{"formula": "CoNiAlSi2", "sg": "Cm", "xc": "GGA-PBEsol", "cell volume per atom [A^3/atom]": 12.3}
{"formula": "In1 P1 S3 Se1", "sg": "P1", "xc": "PET-OMat-S (machine-learned potential)", "cell volume per atom [A^3/atom]": 27.4}
{"formula": "Ba3 O1 S4 Si1", "sg": "R3m", "xc": "PET-OMAD-S (machine-learned potential)", "cell volume per atom [A^3/atom]": 27.2}
{"formula": "carbon dioxide", "sg": "Pa-3", "case": "at p = 8 GPa", "xc": "rVV10", "cell volume per atom [A^3/atom]": 10.6, "experiment": "CO2 (Pa-3) at ambient pressure: volume = 14.82 Å³/atom (150 K, diffraction)"}
{"formula": "Ag1 Ca4 Pd3 Zn2", "sg": "C2", "xc": "PET-OMat-S (machine-learned potential)", "cell volume per atom [A^3/atom]": 22.4}
{"formula": "β-beryllium monoxide", "case": "+0.5% (001) biaxial strain", "xc": "PET-OMAD-S+D3(BJ) (machine-learned potential)", "cell volume per atom [A^3/atom]": 7.1, "experiment": "unstrained BeO (P42/mnm): volume = 6.97 Å³/atom (diffraction)"}
{"formula": "ThCr2Si2-type SmCo2P2", "xc": "SevenNet-0 (machine-learned potential)", "cell volume per atom [A^3/atom]": 14.5}
{"formula": "Al4 As8 B3 Ga1", "sg": "Cm", "xc": "GGA-PBEsol", "cell volume per atom [A^3/atom]": 19.2}
{"formula": "Ba6 O2 Si1 Sn1", "sg": "P4/mmm", "xc": "r²SCAN", "cell volume per atom [A^3/atom]": 31.7}
{"formula": "Cs3 H1 O4 S1", "sg": "P-43m", "case": "+1% axial strain in the [111] direction", "xc": "HSE", "cell volume per atom [A^3/atom]": 24.3}
{"formula": "Cd1 Pb4 S5", "sg": "I4/mmm", "xc": "r²SCAN", "cell volume per atom [A^3/atom]": 25.7}
{"formula": "Hf3 N7 Nb4", "sg": "C2/m", "xc": "HSE", "cell volume per atom [A^3/atom]": 11.1}
{"formula": "Cr1 N1 Ti1", "sg": "P4/nmm", "xc": "rMS-RPBEl", "cell volume per atom [A^3/atom]": 10.4}
{"formula": "lead(II) zirconate", "sg": "P21/m", "case": "+1.2% axial strain in the [010] direction", "xc": "GGA-PBEsol", "cell volume per atom [A^3/atom]": 13.8, "experiment": "unstrained PbZrO3 (Pbam): volume = 14.27 Å³/atom (100 K, diffraction)"}
{"formula": "ScBi3Sb2Te9", "sg": "P3m1", "case": "-0.5% uniaxial strain along [11-20]", "xc": "rev-vdW-DF2", "cell volume per atom [A^3/atom]": 33.2}
{"formula": "Hf1 Mo2 O10 Ti1", "sg": "P-1", "case": "+0.8% axial strain in the [001] direction", "xc": "r2SCAN+rVV10", "cell volume per atom [A^3/atom]": 14.5}